Calculated properties

| crystal | symmetry | case | functional | volume [Å³ per atom] | measured |
|---|---|---|---|---|---|
| monoclinic Ca2ScSbO6 | No. 14 | - | r2SCAN | 12.2 | - |
| Nb5Si2As | I4/mcm | - | r²SCAN+rVV10 | 16.1 | - |
| tetragonal Hf4Pd18Hg2C | No. 107 | NSP calculation | r2SCAN | 15.6 | - |
| Cu5Al | C2/m | - | r2SCAN | 11.8 | - |
| CrVO4-type InPO4 | No. 63 | - | r2SCAN | 12.1 | volume = 11.75 Å³/atom (diffraction) |
| KAu2Cd4 | I4/mmm | - | r2SCAN | 22.1 | - |
| tetragonal Na2TiGeO5 | No. 129 | - | r2SCAN | 12.6 | volume = 13.74 Å³/atom (diffraction) |
| orthorhombic Cd4Zn11CrSe16 | No. 23 | - | r2SCAN | 24.2 | - |
| rhombohedral B6P | No. 166 | - | HSE06 | 8.7 | - |
| Ca2NiGa | R3m | - | r2SCAN | 27.3 | - |
| tetragonal Cs2UO4 | No. 139 | - | r²SCAN+rVV10 | 20.2 | - |
| monoclinic Ba2Ag2Te3 | No. 12 | - | r2SCAN | 33.9 | - |
| Cu5V2O10 | P21/c | - | r²SCAN+U | 11.7 | volume = 11.50 Å³/atom (diffraction) |
| rhombohedral ZnSiF6 | No. 148 | - | r²SCAN+rVV10 | 10.6 | - |
| tetragonal BaPtSn3 | No. 107 | - | r2SCAN | 27.2 | - |
| Ti3RuO8 | Immm | - | r2SCAN | 10.5 | - |
| rhombohedral TlBiO3 | No. 161 | - | r2SCAN | 15.6 | - |
| rhombohedral Hf7N | No. 148 | - | r2SCAN | 20.0 | - |
| Th3Al4 | Immm | - | r²SCAN+rVV10 | 25.4 | - |
| orthorhombic Rh2Pt | No. 62 | - | r2SCAN | 14.2 | - |
| monoclinic Na2In2SiS6 | No. 9 | - | r2SCAN | 25.2 | volume = 24.43 Å³/atom (293 K, diffraction) |
| monoclinic Ag8In8Te15Br | No. 5 | - | HSEsol | 33.0 | - |
| Na32Mn7O28(CO4) | P1 | - | r²SCAN+U | 13.0 | - |
| monoclinic In8Te12S3 | No. 15 | - | r²SCAN+rVV10 | 32.3 | - |